Computed values

DFT-r2SCAN predicts that BeSiS3 (C2221) has a formation energy of -0.89 eV per atom.
r²SCAN+rVV10 predicts that KTlBi2Te4 (R-3m) has a formation energy of -0.54 eV per atom.
DFT-HSE06 gives Zn2InPN4 (Pmn21) a formation energy of -0.36 eV per atom.
DFT-r2SCAN gives ThPt2B2C (I4/mmm) a formation energy of -0.71 eV per atom.
DFT-r2SCAN gives ZrNbO3N (P-1) a formation energy of -2.83 eV per atom.
DFT-r2SCAN predicts that Ta3Nb3O10F8 (Cm) has a formation energy of -3.19 eV per atom.
DFT-r2SCAN gives Al2SiC (R3m) a formation energy of 0.01 eV per atom.
r²SCAN+rVV10 predicts that AuBi2 (P-3m1) has a formation energy of 0.01 eV per atom.
DFT-r2SCAN gives KNiIr2S6 (P-31m) a formation energy of -0.60 eV per atom.
In experiments on TaS2 (hexagonal), the formation enthalpy is -354 kJ/mol (298 K). optB86b-vdW gives 1T-TaS2 (P-3m1) a formation energy of -1.11 eV per atom.
HSEsol predicts that Rb4LiSn8TeBr19 (P1) has a formation energy of -1.09 eV per atom.
DFT-HSE06 gives HgZn2Te3 (Cmc21) a formation energy of -0.50 eV per atom.
DFT-HSE06 gives LiHgTiNbO6 (Pc) a formation energy of -2.26 eV per atom.
DFT-r2SCAN predicts that PbBi4Ta2O11Te (P21) has a formation energy of -1.90 eV per atom.
DFT-HSE06 predicts that Cd2OTe (I-42d) has a formation energy of -0.70 eV per atom.
DFT-r2SCAN predicts that CaAl2C2 (P63/mmc) has a formation energy of -0.33 eV per atom.
r²SCAN+rVV10 gives TaW2ReS8 (Pmmn) a formation energy of -0.97 eV per atom.
DFT-r2SCAN gives BaLaScZrO6 (Pc) a formation energy of -3.69 eV per atom.
DFT-r2SCAN predicts that ZrIBr (Cm) has a formation energy of -1.24 eV per atom.
Experimentally, Co2FeGa (Fm-3m) has a formation enthalpy of -103 kJ/mol (give or take 0.027, at 298 K, by direct synthesis calorimetry). DFT-r2SCAN gives Co2FeGa (Fm-3m) a formation energy of -0.25 eV per atom.
DFT-HSE06 predicts that Sr4PtAs2 (I-42d) has a formation energy of -1.11 eV per atom.
r²SCAN+rVV10 gives Cu2ZnGeTe4 (I-42m) a formation energy of -0.20 eV per atom.
DFT-r2SCAN gives Ba5Pt2W2O15 (P321) (spin-restricted) a formation energy of -2.37 eV per atom.
DFT-r2SCAN gives Ag5In2O6 (P-31m) a formation energy of -0.80 eV per atom.